First-principles data

Zn$_2$RhSc$_3$ (P4/mmm, no. 123) by HISS+SOC -> DOS near E$_F$ (about ±0.4 eV) 0.421 states/eV per atom
SnTiTe (P4/nmm, no. 129) by DFT (PBEsol) -> heat of formation -0.48 eV/atom
InCr$_2$B$_2$ (Cmmm, no. 65) by DFT (PBEsol) -> mean atomic volume 10.6 A^3/atom
HfZnN$_2$ (P3m1, no. 156) by rev-vdW-DF2 -> mean atomic volume 12.1 A^3/atom
rocksalt PbSe (Fm-3m, no. 225) by PET-OMAD-S (machine-learned potential) -> isotropic aggregate V$_P$ 3.027 km s⁻¹, polycrystalline transverse sound velocity 1.609 km s⁻¹, Debye temperature from elastic constants 175.4 K [observed: longitudinal speed of sound 3200 m/s (300 K, ultrasonic pulse-echo), transverse speed of sound 1760 m/s (NaCl type), Debye temperature 153 K (rock salt, ceramic, calorimetric, low-temperature heat capacity)]
MgCaSeS (Amm2, no. 38), -3.6% uniaxial strain along [010], other dimensions held by HSE06 hybrid DFT -> mean distance to the closest neighbouring atom 2.558 Å, shortest bond length from Ca to its first coordination sphere 2.716 Å, distance from Ca to its farthest first-shell neighbor 2.986 Å
Al$_5$Hf (Cmmm, no. 65) by r2SCAN meta-GGA -> lowest zone-centre optic mode frequency (negative when imaginary) 154.9 cm⁻¹
TlAgSTe (I2$_1$2$_1$2$_1$, no. 24) by HSE06 hybrid DFT -> theoretical minimum vertical band gap 0.245 eV
Ga2Al2AsSb3 (P3m1), +2% biaxial strain in the (11-20) plane by PET-MAD-S 1.6 (machine-learned potential) -> lowest zone-centre optic mode frequency (negative when imaginary) 42.91 cm⁻¹
Cu$_2$MgCa$_3$ (P4/mmm, no. 123) by DFT-LDA -> theoretical E$_{gap}$ 0.00 eV
GaB$_4$As$_4$Sb (Imm2, no. 44) by HSE06 hybrid DFT -> theoretical minimum vertical band gap 0.717 eV, harmonic mean of the directional hole effective masses 0.230 m_0
In$_5$PdCa (P4/mmm, no. 123) by PET-OMat-S (machine-learned potential) -> heat of formation -0.38 eV/atom
ZnGeS2 (P3m1) by revM06 -> theoretical minimum vertical band gap 3.520 eV
ordered Sc$_{0.5}$Al$_{0.5}$N (R3m, no. 160), at 6 GPa by PBE0 -> theoretical E$_{gap}$ 4.92 eV
Sn$_5$C (P3m1, no. 156) by HSE06 hybrid DFT -> DOS near E$_F$ (about ±0.2 eV) 0.154 states/eV per atom
ZnCuBa$_4$ (P4/mmm, no. 123) by optPBE-vdW -> DOS near E$_F$ (about ±0.2 eV) 1.165 states/eV per atom
In$_4$N$_3$As (P3m1, no. 156), -3.6% uniaxial strain along [0001] by r2SCAN meta-GGA (remark: doubtful) -> strain-induced change in total energy 10.24 meV atom⁻¹
ZrCdRbCsO$_4$ (I-4, no. 82) by r2SCAN+D3(BJ) -> highest zone-center phonon frequency of the computed cell 743.9 cm⁻¹
CuAgGa2Br8 (C2) by HSE06 hybrid DFT -> theoretical E$_{gap}$ 3.48 eV
MgBe2Zn2S5 (R3m) by PET-OMAD-S (machine-learned potential) -> elastic stiffness constant C$_{44}$ 23.94 GPa, Hill-averaged Poisson ratio 0.313, isotropic aggregate V$_P$ 6.196 km s⁻¹, polycrystalline transverse sound velocity 3.232 km s⁻¹, Debye temperature from elastic constants 412.5 K
AlCuTe$_2$ (R3m, no. 160), +1.5% uniaxial strain along [1-100] by HSE06 hybrid DFT -> lowest zone-centre optic mode frequency (negative when imaginary) 42.21 cm⁻¹
Pd$_2$ZrAg (P4/mmm, no. 123) by HSE06 hybrid DFT -> theoretical E$_{gap}$ 0.00 eV
Sn$_2$CdSe$_2$Te (P3m1, no. 156), -1.5% biaxial strain in the (0001) plane by r2SCAN-L -> mean atomic volume 27.7 A^3/atom
InAlBP3 (Cm) by DFT (PBEsol) -> mean atomic volume 18.4 A^3/atom